DFT results

1. Ta3TiW2C3 [P3m1]: DFT-r2SCAN computed energy band gap 0.00 eV
2. CdZn2S3 [P3m1], +0.8% biaxial strain in the (11-20) plane: DFT (LDA) computed energy band gap 1.20 eV
3. GeGa2O4 [Ama2]: DFT-HSE06 computed energy band gap 4.65 eV
4. trigonal Al2BP2As [P3m1]: mBJ computed energy band gap 1.87 eV
5. tetragonal Al4CuAg2 [P4/mmm]: MS2 computed energy band gap 0.00 eV
6. Ca2Zn3S4Te [R3m]: DFT-HSE06 computed energy band gap 1.12 eV
7. NiWO4 [P2/c]: HISS (remark: not the ground state) computed energy band gap 4.51 eV [experimental value: optical gap 3.0 eV (from a Tauc plot that assumes an indirect gap, at room temperature, by optical absorption, on a platelet of compacted powder)]
8. rhombohedral ordered Cd0.2Zn0.8Se [R3m]: TPSS computed energy band gap 1.07 eV [experimental value: Cd0.2Zn0.8Se (alloy, zincblende, F-43m): band gap 2.37 eV (film, 300 K, spectroscopic ellipsometry)]
9. cubic ordered Mg0.5Zn0.5Y2O4 [F-43m]: DD-r²SCANH computed energy band gap 6.12 eV
10. rhombohedral HgZrTe2 [R-3m]: DFT-HSE06 computed energy band gap 0.00 eV
11. rhombohedral Li2KP [R3m]: DFT-PBEsol computed energy band gap 0.38 eV
12. tetragonal ordered Sn0.5Ge0.5O [P4mm], under biaxial strain of -3% in the (001) plane: MS1 computed energy band gap 0.58 eV
13. tetragonal In2Pd [I4/mcm]: DFT-PBEsol computed energy band gap 0.00 eV
14. wurtzite ZnTe [P63mc]: evGW0@r²SCAN computed energy band gap 2.62 eV [experimental value: ZnTe (P63mc): band gap 2.3 eV (nanostructure, micro-photoluminescence of single nanowires at room temperature)]
15. orthorhombic AgCuAu2Ba4As4 [Imm2]: DFT-r2SCAN computed energy band gap 0.00 eV
16. orthorhombic ordered Sr0.5Ca0.5Mn2P2 [Cmmm]: DFT-r2SCAN (remark: doubtful: it relaxed to a cell whose proportions differ from the given one's by over 8%) computed energy band gap 0.00 eV
17. rhombohedral TaK3SeTe3 [R3m]: DFT-HSE06 computed energy band gap 2.05 eV
18. triclinic ordered Pt5Si0.5Ge0.5 [P-1]: GAM computed energy band gap 0.00 eV
19. hexagonal Fe3SnGe2 [P6/mmm]: HISS computed energy band gap 0.00 eV
20. ZrSi4C5 [I-4], on the lattice of TiSi4C5: DFT-HSE06 computed energy band gap 2.62 eV
21. Be3Zn3S5Se [P3m1], +2% biaxial strain in the (0001) plane, other dimensions held: rev-vdW-DF2 computed energy band gap 2.19 eV
22. cubic Co3VTe4 [P-43m]: HSE12s computed energy band gap 0.00 eV
23. Ga5N2As3 [R3m], at 6 GPa: DFT-HSE06 computed energy band gap 0.00 eV
24. tetragonal CrMgO4 [I41/amd]: B3LYP computed energy band gap 3.52 eV
25. wurtzite InAs [P63mc], +2% uniaxial strain along [11-20]: DFT-HSE06 computed energy band gap 0.34 eV [experimental value: InAs (wurtzite, P63mc): band gap 0.48 eV (nanostructure, 10 K, polarized photocurrent spectroscopy)]
26. MnPbO3 [R-3]: PBEsol+DMFT computed energy band gap 2.34 eV
27. TiMo2Ru [I4/mmm]: r²SCAN+SOC computed energy band gap 0.00 eV
28. Zr2V3Mn [R-3m]: DFT (LDA) computed energy band gap 0.00 eV
29. Mg3HgS4 [P-43m], -1.5% uniaxial strain along [001]: DD-r²SCANH computed energy band gap 3.51 eV
30. TiZrMo4 [F-43m]: DFT-HSE06 computed energy band gap 0.00 eV
31. trigonal Ga3B3As4Sb2 [P3m1]: DFT-PBEsol computed energy band gap 0.00 eV
32. hexagonal AgY3Mg3Si2 [P-62m]: DFT-HSE06 computed energy band gap 0.00 eV